DFT results

[DFT (PBEsol)] orthorhombic TaNb3O8 in Cmmm: distance from oxygen to the furthest atom in its first coordination sphere = 2.089 Å
[DFT (PBE)] orthorhombic Ca2ScTaO6 in Amm2 (remark: doubtful): hole effective mass (harmonic mean over directions) = 1.553 mₑ
[Stillinger-Weber (force field)] trigonal HgZnS2 in P3m1, P3m1 configuration, 25% heteroatomic pairs: volume per atom = 22.3 Å³ per atom
[DFT (PBEsol)] orthorhombic nickel monosilicide in Pmmn, +2.4% [010] uniaxial strain: density of states within about 0.2 eV of the Fermi energy = 0.269 states/eV per atom, average Fermi velocity = 5.704 10⁵ m/s, ΔE vs. the undeformed cell = 0.673 meV atom⁻¹, uniaxial stress (tension positive) = 1.032 GPa
[DFT (PBE)] LuInO3 in C2/m: smallest separation between any indium atom and another atom = 2.085 Å
[DFT (PBE)] tetragonal Ru5Cu2Al7 in P4/mmm (remark: doubtful: the average over energy may be far from the value at the Fermi level itself, and can even change the other way): density of states within about 0.4 eV of the Fermi energy = 0.475 states/eV per atom
[DFT (LDA)] trigonal Ga4Se3S in P3m1, shear strain of +2.4% between the [11-20] and [0001] directions: electron effective mass = 0.14 mₑ
[DFT (r2SCAN)] orthorhombic Fe4STe3 in Pmm2, (100)-plane biaxial strain: +1%: magnetic moment per atom = 1.25 Bohr magnetons per atom
[SevenNet-0 (machine-learned potential)] orthorhombic In4P3Sb in Amm2, -1.2% [010] uniaxial strain: volume per atom = 28.7 Å³ per atom
[DFT (PBE)] cubic zinc aluminate in Fd-3m, cell parameters taken from ZnGa2O4: arithmetic mean of the Voigt and Reuss shear moduli = 86.41 GPa, polycrystalline Young's modulus (Hill) = 208.5 GPa, elastic modulus C11 = 190.1 GPa, elastic modulus C12 = 82.47 GPa, elastic modulus C44 = 118.7 GPa; vs experiment: unstrained ZnAl2O4 (gahnite, Fd-3m): shear modulus = 95.1 GPa (Voigt-Reuss-Hill average, Brillouin scattering); unstrained ZnAl2O4 (spinel, Fd-3m): Young's modulus = 242 GPa (ceramic, fully dense), C11 = 295 GPa (single crystal, 298 K, Brillouin scattering), C12 = 163 GPa (single crystal, 298 K, Brillouin scattering), C44 = 139 GPa (single crystal, 298 K, Brillouin scattering)
[HSE06@PBE] elpasolite caesium lithium yttrium chloride in Fm-3m: calculated electronic band gap = 6.56 eV; vs experiment: band gap = 7.5 eV (estimate from optical spectroscopy)
[DFT (PBEsol)] orthorhombic Fe2CoPt3Ni2 in Pmm2, (001)-plane biaxial strain: +0.5%: maximum local spin moment = 3.007 μ_B, average in-plane normal stress (+ tensile, − compressive) = 1.671 GPa
[DFT (PBE)] rhombohedral Nb5C2N3 in R-3m, +3% (10-10) biaxial strain, out-of-plane dimension fixed (remark: doubtful): density of states within about 0.2 eV of the Fermi energy = 0.429 states/eV per atom
[revTPSS] Ga2SeS, free-standing 2D crystal (remark: doubtful): CBM depth below vacuum = 3.80 eV
[MACE-MPA-0 (machine-learned potential)] Ni9Pt2Co in P4/mmm (remark: without LO-TO splitting): highest-frequency Γ mode without LO–TO splitting = 255 cm-1
[HSEsol] rhombohedral scandium orthoaluminate in R3, R3 configuration, 50% heteroatomic pairs (remark: doubtful: it includes the strain energy of another functional's geometry): ΔE vs. R3c order = 40.23 meV atom⁻¹
[DFT (PBEsol)] rutile TiO2 in P42/mnm, -1.5% uniaxial strain along [001]: ΔE vs. the undeformed cell = 2.907 meV atom⁻¹, uniaxial stress (tension positive) = -6.118 GPa
[DFT (PBEsol)] rhombohedral cadmium metastannate in R32, (11-20)-plane biaxial strain: +1.6%: cell length a = 5.625 Å, lattice parameter c = 14.65 Å, density ρ = 7.045 g cm⁻³, avg. NN distance rNN = 2.117 Å, shortest Sn nearest-neighbour distance = 2.067 Å, distance from tin to the furthest atom in its first coordination sphere = 2.144 Å; vs experiment: unstrained CdSnO3 (perovskite type, Pnma): density = 7.615 g/cm³ (X-ray cell volume)
[DFT (PBE)] CdMnSSe in R3m (remark: not the ground state): magnetic moment per atom = 1.25 Bohr magnetons per atom
[DFT (PBEsol)] Fe2TiO5 in Cmcm, +3% biaxial strain in the (100) plane: cell length a = 3.601 Å, unit-cell parameter b = 10.16 Å, lattice parameter c = 10.12 Å, density ρ = 4.295 g cm⁻³, avg. NN distance rNN = 1.915 Å, shortest Ti nearest-neighbour distance = 1.894 Å; vs experiment: Fe2TiO5 (pseudobrookite, orthorhombic, Fe/Ti disordered, Cmcm): a = 3.732, b = 9.812 Å (single crystal, Cmcm setting, diffraction, on the paper's own axes); unstrained Fe2TiO5 (pseudobrookite, Cmcm): density = 4.39 g/cm³
[GFN1-xTB (tight binding)] monoclinic TiRu3O8 in P2/m: volume per atom = 10.2 Å³ per atom
[RPBE] rhombohedral InBiFe2O6 in R3: volume per atom = 12.6 Å³ per atom
[DFT (PBEsol)] hexagonal HfMoN2 in P-6m2, under 6 GPa: lowest Γ-point phonon frequency excluding acoustic modes (imaginary reported as negative) = 162.0 cm-1
[PET-OMAD-S+D3(BJ) (machine-learned potential)] trigonal Al4TeSeS2 in P3m1: formation energy per atom = -0.60 eV per atom
[MACE-MPA-0 (machine-learned potential)] monoclinic Hf2Ti2NbN5 in Cm: formation energy per atom = -1.63 eV per atom
[PET-OMat-S (machine-learned potential)] CdHg2Te3 in C2: volume per atom = 33.8 Å³ per atom
[WC] Heusler Co2FeIn in Fm-3m: calculated electronic band gap = 0.00 eV
[DFT (r2SCAN)] trigonal Ge5Sn7 in P3m1 (remark: doubtful): arithmetic mean of the Voigt and Reuss shear moduli = 32.60 GPa, polycrystalline Young's modulus (Hill) = 80.57 GPa, elastic modulus C11 = 97.81 GPa, elastic modulus C12 = 28.94 GPa, elastic modulus C13 = 21.04 GPa, elastic modulus C33 = 120.3 GPa
[DFT (PBEsol)] cubic Laves phase ScAl2: longitudinal acoustic velocity (polycrystalline average) = 7.868 km s⁻¹, speed of sound (shear waves, polycrystal) = 4.888 km s⁻¹, Debye temperature derived from elastic moduli = 614.8 K
[HSE06@PBE] trigonal Zn6S5Se in P3m1: calculated electronic band gap = 2.52 eV
[CHGNet 0.3.0 (machine-learned potential)] cubic neodymium monosulfide in Fm-3m, +2.4% [001] uniaxial strain: lowest Γ-point phonon frequency excluding acoustic modes (imaginary reported as negative) = 144.2 cm-1
[hybrid DFT (HSE06)] SnZrO3 in R3m: calculated Eg^dir = 3.686 eV